At the r2SCAN level, the γ′-Cu3Al(001) surface (slab thickness = 9.0 Å) shows a mean density of states in a window of roughly ±0.2 eV centred on E_F of 0.299 states/eV per atom.
According to PET-OMAD-S (machine-learned potential), cubic CsPbCl3 (Pm-3m) has an average volume per atom of 35.4 Å³ per atom. In the lab, it shows a volume of 35.22 Å³/atom (diffraction).
At the HSE06 level, monoclinic Na2PdF4 (P2_1/c, no. 14) shows a calculated bandgap of 3.39 eV.
According to PBEsol, ZnCdV2O7 (C2) has a one-third of the trace of the high-frequency dielectric tensor of 5.045 and a zero-frequency electronic refractive index (directional average) of 2.246.